DFT results

Nb3VTe6 in P6322 by r²SCAN+rVV10 -> G 49.0 GPa, Young's modulus of elasticity 118 GPa, lateral contraction ratio ν 0.20, mass density 7.37 g/cm^3, bulk modulus (K) 65.4 GPa, universal anisotropy 0.24
Y6BiAs3Se2 in C2/m by r²SCAN+rVV10 -> G 51.5 GPa, Young's modulus of elasticity 127 GPa, lateral contraction ratio ν 0.23, mass density 6.15 g/cm^3, bulk modulus (K) 79.0 GPa, universal anisotropy 0.80
AlSi5Y5 in Cmcm, No. 63 by DFT-r2SCAN -> G 64.0 GPa, Young's modulus of elasticity 156 GPa, lateral contraction ratio ν 0.22, mass density 4.37 g/cm^3, bulk modulus (K) 92.0 GPa, universal anisotropy 0.26
BaLa2Zn3 in P4/mmm, No. 123 by DFT-r2SCAN -> G 22.9 GPa, Young's modulus of elasticity 57.5 GPa, lateral contraction ratio ν 0.25, mass density 5.91 g/cm^3, bulk modulus (K) 38.9 GPa, universal anisotropy 0.25
GaLa2N3 in C2/c, No. 15 by DFT-r2SCAN -> G 64.1 GPa, Young's modulus of elasticity 166 GPa, lateral contraction ratio ν 0.29, mass density 6.92 g/cm^3, bulk modulus (K) 129 GPa, universal anisotropy 0.63 [experiment: GaLa2N3 (phase not stated): density = 6.97 g/cm³ (167 K, calculated from X-ray cell)]
Bi2Mg7Sn2 in Cmmm, No. 65 by DFT-r2SCAN -> G 21.7 GPa, Young's modulus of elasticity 53.7 GPa, lateral contraction ratio ν 0.24, mass density 4.38 g/cm^3, bulk modulus (K) 33.7 GPa, universal anisotropy 0.66
LaP2Ru2 in I4/mmm, No. 139 by DFT-r2SCAN -> G 68.5 GPa, Young's modulus of elasticity 174 GPa, lateral contraction ratio ν 0.27, mass density 7.53 g/cm^3, bulk modulus (K) 112 GPa, universal anisotropy 1.6 [experiment: bulk modulus = 105 GPa (ThCr2Si2-type tetragonal (uncollapsed), single crystal, high-pressure single-crystal x-ray diffraction)]
Au2Mn in I4/mmm, No. 139 by DFT-r2SCAN -> G 33.3 GPa, Young's modulus of elasticity 92.1 GPa, lateral contraction ratio ν 0.38, mass density 14.8 g/cm^3, bulk modulus (K) 130 GPa, universal anisotropy 6.8 [experiment: density = 15.33 g/cm³ (body-centred tetragonal, powder, Debye-Scherrer X-ray diffraction)]
Te2W in R3m, No. 160 by r²SCAN+rVV10 -> G 28.7 GPa, Young's modulus of elasticity 69.4 GPa, lateral contraction ratio ν 0.21, mass density 9.38 g/cm^3, bulk modulus (K) 32.0 GPa, universal anisotropy 3.0 [experiment: Te2W (Pmn21): Young's modulus = 149.1 GPa (monolayer); Te2W (orthorhombic, Pmn21): density = 9.43 g/cm³ (298 K)]
BiMnO4 in I41md, No. 109 by r²SCAN+U -> G 63.1 GPa, Young's modulus of elasticity 166 GPa, lateral contraction ratio ν 0.32, mass density 7.42 g/cm^3, bulk modulus (K) 144 GPa, universal anisotropy 2.0
CuGa3Zr4 in Pmm2, No. 25 by DFT-r2SCAN -> G 60.3 GPa, Young's modulus of elasticity 156 GPa, lateral contraction ratio ν 0.29, mass density 7.00 g/cm^3, bulk modulus (K) 122 GPa, universal anisotropy 2.4
C11H13NO in P21 by r²SCAN+rVV10 -> G 5.4 GPa, Young's modulus of elasticity 14.1 GPa, lateral contraction ratio ν 0.30, mass density 1.31 g/cm^3, bulk modulus (K) 11.7 GPa, universal anisotropy 1.5
LiTi3S6 in P-3m1 by r²SCAN+rVV10 -> G 34.9 GPa, Young's modulus of elasticity 84.8 GPa, lateral contraction ratio ν 0.21, mass density 3.20 g/cm^3, bulk modulus (K) 43.4 GPa, universal anisotropy 2.4
delafossite AgLuO2 by DFT-r2SCAN -> G 33.6 GPa, Young's modulus of elasticity 92.4 GPa, lateral contraction ratio ν 0.37, mass density 8.38 g/cm^3, bulk modulus (K) 120 GPa, universal anisotropy 6.4
AlPt4Si3 in Pm, No. 6 by DFT-r2SCAN -> G 79.8 GPa, Young's modulus of elasticity 210 GPa, lateral contraction ratio ν 0.31, mass density 12.2 g/cm^3, bulk modulus (K) 188 GPa, universal anisotropy 0.47
Mo2Co5Rh in Amm2 by DFT-r2SCAN -> G 120 GPa, Young's modulus of elasticity 308 GPa, lateral contraction ratio ν 0.28, mass density 10.2 g/cm^3, bulk modulus (K) 232 GPa, universal anisotropy 0.15
cubic Na3PSe4 in I-43m by DFT-r2SCAN -> G 6.4 GPa, Young's modulus of elasticity 17.6 GPa, lateral contraction ratio ν 0.37, mass density 3.54 g/cm^3, bulk modulus (K) 23.3 GPa, universal anisotropy 2.1
Cu3Sr4Zn in Pmm2, No. 25 by DFT-r2SCAN -> G 13.0 GPa, Young's modulus of elasticity 33.6 GPa, lateral contraction ratio ν 0.29, mass density 4.33 g/cm^3, bulk modulus (K) 25.1 GPa, universal anisotropy 1.7
CuBC4N4 in P-43m by DFT-r2SCAN -> G 7.4 GPa, Young's modulus of elasticity 21.3 GPa, lateral contraction ratio ν 0.45, mass density 1.90 g/cm^3, bulk modulus (K) 68.1 GPa, universal anisotropy 0.97 [experiment: density = 1.94 g/cm³ (experimental density, not X-ray)]
K3PuO4(OH)2·2H2O in P21/c, No. 14 by DFT-r2SCAN -> G 16.2 GPa, Young's modulus of elasticity 41.9 GPa, lateral contraction ratio ν 0.30, mass density 3.79 g/cm^3, bulk modulus (K) 33.7 GPa, universal anisotropy 0.26
Al5CeNi2 in Immm, No. 71 by DFT-r2SCAN -> G 68.6 GPa, Young's modulus of elasticity 168 GPa, lateral contraction ratio ν 0.22, mass density 4.90 g/cm^3, bulk modulus (K) 99.9 GPa, universal anisotropy 0.24
GaNbY in P4/nmm, No. 129 by DFT-r2SCAN -> G 37.9 GPa, Young's modulus of elasticity 99.5 GPa, lateral contraction ratio ν 0.31, mass density 6.37 g/cm^3, bulk modulus (K) 87.2 GPa, universal anisotropy 5.6
Ag2CoF6Mg in P21/c, No. 14 by r²SCAN+U -> G 28.5 GPa, Young's modulus of elasticity 77.9 GPa, lateral contraction ratio ν 0.37, mass density 5.60 g/cm^3, bulk modulus (K) 96.0 GPa, universal anisotropy 0.11
CoMgP in Pnma, No. 62 by DFT-r2SCAN -> G 82.2 GPa, Young's modulus of elasticity 204 GPa, lateral contraction ratio ν 0.24, mass density 4.87 g/cm^3, bulk modulus (K) 132 GPa, universal anisotropy 0.18
C3S2SeY6 in C2/m, No. 12 by DFT-r2SCAN -> G 77.6 GPa, Young's modulus of elasticity 188 GPa, lateral contraction ratio ν 0.21, mass density 5.07 g/cm^3, bulk modulus (K) 108 GPa, universal anisotropy 0.11
MgScTi in P4/nmm, No. 129 by DFT-r2SCAN -> G 26.9 GPa, Young's modulus of elasticity 69.7 GPa, lateral contraction ratio ν 0.30, mass density 3.02 g/cm^3, bulk modulus (K) 56.9 GPa, universal anisotropy 4.8
Al5Co6Ti in Cmmm, No. 65 by DFT-r2SCAN -> G 123 GPa, Young's modulus of elasticity 300 GPa, lateral contraction ratio ν 0.22, mass density 6.35 g/cm^3, bulk modulus (K) 178 GPa, universal anisotropy 0.25
RbSe5Tl in Cm, No. 8 by r²SCAN+rVV10 -> G 11.2 GPa, Young's modulus of elasticity 29.3 GPa, lateral contraction ratio ν 0.30, mass density 5.62 g/cm^3, bulk modulus (K) 24.3 GPa, universal anisotropy 1.4
AlCaOY2 in P4/mmm, No. 123 by DFT-r2SCAN -> G 57.4 GPa, Young's modulus of elasticity 138 GPa, lateral contraction ratio ν 0.21, mass density 4.08 g/cm^3, bulk modulus (K) 78.0 GPa, universal anisotropy 0.02
BaF6Te in P21/c, No. 14 by DFT-r2SCAN -> G 18.5 GPa, Young's modulus of elasticity 47.0 GPa, lateral contraction ratio ν 0.27, mass density 4.98 g/cm^3, bulk modulus (K) 33.7 GPa, universal anisotropy 0.44
Ti5In2Al in I4/mmm by DFT-r2SCAN -> G 52.9 GPa, Young's modulus of elasticity 136 GPa, lateral contraction ratio ν 0.28, mass density 5.72 g/cm^3, bulk modulus (K) 105 GPa, universal anisotropy 3.0
CaNiPt in Imma, No. 74 by DFT-r2SCAN -> G 55.7 GPa, Young's modulus of elasticity 146 GPa, lateral contraction ratio ν 0.31, mass density 9.69 g/cm^3, bulk modulus (K) 126 GPa, universal anisotropy 0.20